DFT results

compound; symmetry; case; experimental value; method; V/N [A^3/atom]
LuMgIn2; Cmcm, No. 63; -; -; r2SCAN; 23
MoSI; F-43m, No. 216; -; -; r2SCAN; 24
AuI2Cl; P41212; no spin; -; r2SCAN+rVV10; 32
RbCuBr2; P42/m; -; -; r2SCAN+rVV10; 39
ZnWO4; P2/c; -; volume = 11.03 Å³/atom (diffraction); r2SCAN+D4; 11
Pt4ZnAlSi; P4/mmm, No. 123; -; -; r2SCAN; 15
ordered TeIBr; I-4, No. 82; -; -; r2SCAN+D4; 42
Rh2FeIn; P4/mmm, No. 123; -; -; r2SCAN; 15
Li2Sb; F-43m, No. 216; -; Li2Sb (P-62c): volume = 19.83 Å³/atom (diffraction); r2SCAN; 21
MgHf2RuRh2; P4/mmm, No. 123; -; -; PBEsol; 16
CaPtSn; F-43m, No. 216; -; -; r2SCAN; 24
LiInO2; I41/amd; -; -; optB86b-vdW; 11
Ba2NF; P-3m1, No. 164; -; -; r2SCAN; 22
CsYO2; P63/mmc, No. 194; -; -; r2SCAN+rVV10; 18
Rb2AgAuH6; I4/mmm, No. 139; -; -; r2SCAN; 16
NiGa; P213; -; NiGa (Pm-3m): volume = 12.09 Å³/atom (diffraction); r2SCAN; 12
NaAlSe2; I-42d; -; NaAlSe2 (C2/c): volume = 24.88 Å³/atom (diffraction); PBEsol; 26
PbBi2O3(TeO3); Cmc21; -; -; r2SCAN; 16
ScPtCd; I4mm, No. 107; -; -; r2SCAN; 19
Cr2SeCl2; P-3m1, No. 164; -; -; r2SCAN+rVV10; 20
LiCaN; Pnma, No. 62; -; -; optB86b-vdW; 14
CoCuBe2; P4/mmm, No. 123; -; -; r2SCAN; 9
cinnabar-type mercury(II) selenide; -; -; HgSe (F-43m): volume = 27.98 Å³/atom (diffraction); optB86b-vdW; 26
Rb2KNaTe4; P-6m2; -; -; PBE; 45